{"compound": "La2GaSn2Ge (lanthanum gallium tin germanide)", "space_group": "P-6m2, No. 187", "method": "PET-OMat-S (machine-learned potential)", "bulk modulus B_0 [GPa]": 51}
{"compound": "ordered GaTe0.5Se0.5", "space_group": "P-6m2, No. 187", "system": "[11-20] axis strained uniaxially by -1.2%", "method": "GW (G₀W₀@r2SCAN)", "calculated minimum direct band gap [eV]": 1.436, "measured": "GaTe0.5Se0.5 (alloy, monoclinic, C2/m): band gap = 1.8 eV (nanostructure, photoluminescence)"}
{"compound": "ZrTiRh", "space_group": "P4/nmm", "method": "DFT-PBEsol", "bulk modulus B_0 [GPa]": 159}
{"compound": "BaMg2CdGa", "space_group": "I4mm", "method": "PET-MAD-S 1.6 (machine-learned potential)", "bulk modulus B_0 [GPa]": 34}